Simulation summary

Calculations on Pd₁₂AlCd₃ (Im3̄m) with DFT (PBEsol) yield an atomic volume of 15.2 Å3/atom.

With hybrid DFT (HSE06), we obtain for IrCu (Fddd) an atomic volume of 13.0 Å3/atom.

Calculations on Mg₃Au₂Ge₄ (C2/m) with DFT (PBEsol) yield an atomic volume of 18.9 Å3/atom.

Calculations on PtPd₂Al (I4/mcm) with DFT (r2SCAN) yield an atomic volume of 14.6 Å3/atom.

With DFT (PBEsol), we obtain for Sn₂Te₅ (C2/m) an atomic volume of 33.1 Å3/atom.

Calculations on K₄InBr₅ (I4/m) with DFT (PBEsol) yield an atomic volume of 35.1 Å3/atom.

With EAM (force field), we obtain for Co₂Ni₃Cu₂Al₇ (Amm2) an atomic volume of 13.4 Å3/atom.

With PBEsol+D3(BJ), we obtain for La₂GeI₂ (R3̄m) an atomic volume of 34.2 Å3/atom. Measurements on it find a volume of 37.51 Å³/atom (diffraction).

Calculations on CSi₂Ge (Pmn2₁) with BEEF-vdW yield an atomic volume of 15.7 Å3/atom.

Calculations on Hf₃In₄ (P4/mbm) with DFT (PBEsol) yield an atomic volume of 22.6 Å3/atom.

With DFT (PBEsol), we obtain for CO2 (C2) an atomic volume of 9.2 Å3/atom. Measurements on CO2 (Pa-3) find a volume of 14.82 Å³/atom (150 K, diffraction).

Calculations on Sn₂GeSi₂C (Cm) with DFT (r2SCAN) yield an atomic volume of 20.8 Å3/atom.

Calculations on TaNbAgF₁₂ (P1) with r2SCAN+D3(BJ) yield an atomic volume of 14.0 Å3/atom.

With DFT (PBEsol), we obtain for Ta₂PtPd₄ (C2/m) an atomic volume of 15.2 Å3/atom.

With DFT (r2SCAN), we obtain for Nb4Ru5Zn (P4/mmm) an atomic volume of 15.3 Å3/atom.

Calculations on Zr₃C₂N (C2/m) with DFT (PBEsol) yield an atomic volume of 12.5 Å3/atom.